Simulation summary

When AgGaTe2 (I-42d) is calculated with PBE+D3, the volume is 31.1 Å³ per atom. In the lab, AgGaTe2 (I-42d) shows a volume of 29.51 Å³/atom (diffraction).
When Cd1 Hg1 Se2 (P-4m2) is calculated with DFT-HSE06, the calculated smallest direct gap is 0.345 eV.